DFT results

| Formula | Functional | Result | lab value |
|---|---|---|---|
| CdCl2-type NiI2 | r²SCAN0 | theoretical band gap 3.9 eV | band gap 1.58 eV (7 K, photocurrent spectroscopy) |
| B33 HfPt | DFT (r2SCAN) | formation energy -1.2 eV per atom | formation enthalpy -226 kJ/mol (experimental value quoted from Gachon et al.) |